We ran DFT-LDA on a Hf_i^{0} center in ordered Hf0.5Zr0.5C [R-3m, rhombohedral] (28-site supercell) and found that its mean density of states in a window of roughly ±0.4 eV centred on EF is 0.248 states/eV per atom.
We ran DFT (PBEsol) on a Mo_Al center in Al3Ir [P63/mmc, hexagonal] (1 in every 36 substituted) and found that its mean density of states in a window of roughly ±0.4 eV centred on EF is 0.331 states/eV per atom.
When Cr substituting for Fe in bcc Fe [Im-3m] (1 in 32) is calculated with DFT (PBE) (remark: doubtful), the mean density of states in a window of roughly ±0.4 eV centred on EF is 0.836 states/eV per atom, the spin polarisation near the Fermi level is 18.14 %, the net spin magnetic moment per cell is 68.83 μ_B and the maximum local spin moment is 2.519 μ_B.
We ran DFT (PBEsol) on a Ge_Al center in Ga2AlPSb2 [P3m1, trigonal] (1 in every 4 substituted) and found that its mean density of states in a window of roughly ±0.4 eV centred on EF is 0.134 states/eV per atom.
When a Sn_Al center in SrAl2Si2 [P-3m1, trigonal] (1 in every 12 substituted) is calculated with DFT (PBE), the mean density of states in a window of roughly ±0.4 eV centred on EF is 0.161 states/eV per atom.
When a H_i^{0} center in NbSSe [Pm, monoclinic] (36-site supercell) is calculated with optB88-vdW, the mean density of states in a window of roughly ±0.4 eV centred on EF is 0.580 states/eV per atom.
When a Vac_Zr^{0} center (site 2 of 2) in Zr3Ag [Pm-3m, cubic] (32-site supercell) is calculated with r2SCAN meta-GGA, the mean density of states in a window of roughly ±0.4 eV centred on EF is 1.256 states/eV per atom.
We ran DFT (PBE) on V substituting for W in TaWMoN3 [P3m1] (1 in 4) and found that its mean density of states in a window of roughly ±0.4 eV centred on EF is 0.452 states/eV per atom.
We ran DFT (PBEsol) on a Ni_Ag^{0} center in RuNi2AgAl4 [P4/mmm, tetragonal] (32-site supercell) and found that its mean density of states in a window of roughly ±0.4 eV centred on EF is 0.447 states/eV per atom.
When a S_B center (site 1 of 2) in YSc3B8 [P6/mmm, hexagonal] (1 in every 16 substituted) is calculated with r2SCAN meta-GGA, the mean density of states in a window of roughly ±0.4 eV centred on EF is 0.261 states/eV per atom.
When HfWO4 [Pc] is calculated with r2SCAN meta-GGA, the mean density of states in a window of roughly ±0.4 eV centred on EF is 0.325 states/eV per atom.
When a Cr_W center in NbWS2Se2 [P3m1, trigonal] (1 in every 4 substituted) is calculated with GFN1-xTB (tight binding) (remark: doubtful: it relaxed to a cell whose proportions differ from the given one's by over 8%), the mean density of states in a window of roughly ±0.4 eV centred on EF is 0.577 states/eV per atom.
When IrO2 [P42/mnm, tetragonal] is calculated with optB88-vdW, the mean density of states in a window of roughly ±0.4 eV centred on EF is 0.473 states/eV per atom.
We ran revTPSS on a Cd_Bi center in Laves phase RbBi2 (6.25% Cd doping) (remark: doubtful) and found that its mean density of states in a window of roughly ±0.4 eV centred on EF is 0.406 states/eV per atom.
When a Zr_Th center in ThRhGa [P-62m, hexagonal] (16.7% Zr doping) is calculated with r2SCAN meta-GGA, the mean density of states in a window of roughly ±0.4 eV centred on EF is 0.630 states/eV per atom.
When PdPt3Si4 [Amm2, orthorhombic] is calculated with rSCAN, the mean density of states in a window of roughly ±0.4 eV centred on EF is 0.156 states/eV per atom.
When MgMn6Sn6 [P6/mmm, hexagonal] is calculated with r2SCAN meta-GGA, the mean density of states in a window of roughly ±0.4 eV centred on EF is 0.633 states/eV per atom, the spin polarisation near the Fermi level is -43.23 % and the maximum local spin moment is 3.592 μ_B. As measured, it has an ordered moment of 2.29 μB (single crystal, for Mn, 5 K, single-crystal neutron diffraction).
We ran DFT (PBEsol) on a Zr_Nb center in TaNbAsP [Imm2, orthorhombic] (1 in every 9 substituted) and found that its mean density of states in a window of roughly ±0.4 eV centred on EF is 0.252 states/eV per atom.
We ran DFT (PBE) on TiTaNi4 [F-43m, cubic] and found that its mean density of states in a window of roughly ±0.4 eV centred on EF is 1.291 states/eV per atom, its spin polarisation near the Fermi level is 7.81 % and its maximum local spin moment is 0.236 μ_B.
When CaAu5 [F-43m, cubic] is calculated with DFT (PBEsol), the mean density of states in a window of roughly ±0.4 eV centred on EF is 0.317 states/eV per atom.
When Zr2CSn MAX phase [P63/mmc] is calculated with MS2, the mean density of states in a window of roughly ±0.4 eV centred on EF is 0.373 states/eV per atom.
When a Ga_Al center in CoAl2 [P-3m1, trigonal] (25% Ga doping) is calculated with r²SCAN+rVV10, the mean density of states in a window of roughly ±0.4 eV centred on EF is 0.482 states/eV per atom, the spin polarisation near the Fermi level is -26.45 %, the net spin magnetic moment per cell is 1.768 μ_B and the maximum local spin moment is 1.102 μ_B.
When TiMoNi4 [F-43m] is calculated with DFT (PBEsol), the mean density of states in a window of roughly ±0.4 eV centred on EF is 1.432 states/eV per atom, the spin polarisation near the Fermi level is -1.97 % and the maximum local spin moment is 0.554 μ_B.
When fluorite-type Al2Cu is calculated with SCAN, the mean density of states in a window of roughly ±0.4 eV centred on EF is 0.260 states/eV per atom.
We ran DFT (PBE) on a Vac_Ni^{0} center in LaNi2P2 [I4/mmm, tetragonal] (25-site supercell) and found that its mean density of states in a window of roughly ±0.4 eV centred on EF is 0.461 states/eV per atom.
We ran DFT (PBE) on a sheet of TiSe2 and found that its mean density of states in a window of roughly ±0.4 eV centred on EF is 0.281 states/eV per atom.
When K2WBr6 [Fm-3m] is calculated with DFT (PBEsol) (remark: doubtful), the mean density of states in a window of roughly ±0.4 eV centred on EF is 0.757 states/eV per atom.
We ran DFT (PBE) on an O_i^{0} center in ScTaInC [P-6m2, hexagonal] (32-site supercell) and found that its mean density of states in a window of roughly ±0.4 eV centred on EF is 0.326 states/eV per atom.
We ran DFT (PBEsol) on MoW2N3 [R32, rhombohedral] and found that its mean density of states in a window of roughly ±0.4 eV centred on EF is 0.534 states/eV per atom.
When a Zr_Hf center in BaHfAl4 [F-43m, cubic] (1 in every 4 substituted) is calculated with DFT (PBE), the mean density of states in a window of roughly ±0.4 eV centred on EF is 0.610 states/eV per atom.
We ran r2SCAN meta-GGA on Si substituting for C in Y2CH2 [P-3m1] (1 in 6) and found that its mean density of states in a window of roughly ±0.4 eV centred on EF is 0.184 states/eV per atom.
When a Se_Sn^{0} center in TaSnSe4 [P-3m1, trigonal] (24-site supercell) is calculated with DFT (PBE), the mean density of states in a window of roughly ±0.4 eV centred on EF is 0.315 states/eV per atom.